With rev-vdW-DF2, we obtain for ReNCl4 (I4, #79) (uniaxial [001] strain of +1.6%) a calculated smallest direct gap of 1.104 eV.
Calculations on MgCdHgS3 (P3m1, #156) with HSE06@PBE yield a calculated smallest direct gap of 1.704 eV.
With DFT-PBE, we obtain for pyrochlore Cd2Ta2O7 (ε_biax = +4.5% in the (110) plane, all other strains zero) a calculated smallest direct gap of 2.159 eV.
With r2SCANh, we obtain for Cs2SnClI5 (I4mm, #107) a calculated smallest direct gap of 1.209 eV.
With DFT-PBE, we obtain for Sr2OI2 (Ibam, #72) a calculated smallest direct gap of 3.297 eV.
With DFT-HSE06, we obtain for SiO2 (C2/c, #15) (uniaxial [010] strain of -3%) a calculated smallest direct gap of 7.572 eV. When unstrained SiO2 (P42/mnm) is measured, the optical gap is 8.75 eV (single crystal, 290 K, optical absorption threshold).
Calculations on CdZnW2O8 (P2, #3) with DFT-PBEsol yield a calculated smallest direct gap of 2.953 eV.
With HSE06@PBE, we obtain for InOBr (Pmmn) (+1.5% uniaxial strain along [010]) a calculated smallest direct gap of 3.175 eV.
With DFT-PBEsol, we obtain for SnGe2SiO8 (Imm2, #44) (+3% (100) biaxial strain) a calculated smallest direct gap of 1.155 eV.
With HSE06@PBE, we obtain for Zn2SnGeN4 (Pc, #7) (at a pressure of 2.5 GPa) a calculated smallest direct gap of 2.062 eV.
With HSE06@PBE, we obtain for Li2AgSb (Cmcm, #63) (ε_biax = +2.4% in the (001) plane, all other strains zero) a calculated smallest direct gap of 0.688 eV.
Calculations on cubic SrTiO3 (Pm-3m, #221) (uniaxial [110] strain of -1%) with DFT-HSE06 yield a calculated smallest direct gap of 3.670 eV. In experiments on unstrained SrTiO3 (cubic perovskite, Pm-3m), the smallest direct gap is 3.75 eV.